CaBi2O6 (P-31m) by r²SCAN+rVV10 => formation enthalpy -1.54 eV/atom
Sr$_4$UON$_4$ (I4/m) by r2SCAN meta-GGA => formation enthalpy -1.62 eV/atom
BiP$_5$ (R3) by r2SCAN meta-GGA => formation enthalpy 0.05 eV/atom
triclinic Mg$_2$V$_2$O$_7$ by r2SCAN meta-GGA => calculated lowest direct bandgap 3.14 eV
Hf$_2$Nb$_3$Sn$_2$C$_4$ (P$\bar{3}$m1) by r2SCAN meta-GGA => formation enthalpy -0.64 eV/atom
KNaLaNbO$_5$ (P4/nmm) by r2SCAN meta-GGA => density 4.48 g/cm3, cohesive energy E$_c$ 5.87 eV/atom
BaBr$_2$ (P$\bar{3}$m1) by r²SCAN+rVV10 => cell volume per atom 41.1 Å³/atom [experimental value: BaBr2 (Pnma): volume = 33.90 Å³/atom (diffraction)]
CuCd$_2$AlTe$_4$ (I$\bar{4}$), H in an interstitial position by the study of a defect in HSE06 (with r²SCAN+rVV10's lattice and size correction) => donor level below the CBM (HSE06) 0.91 eV, E$_A$ − E$_{VBM}$ of the defect (HSE06) 0.90 eV, HSE06 trap depth of the deepest defect level, relative to the nearest band edge 0.90 eV, formation energy of interstitial H⁺ at the valence band maximum (HSE06, relative to H$_2$ gas) 1.15 eV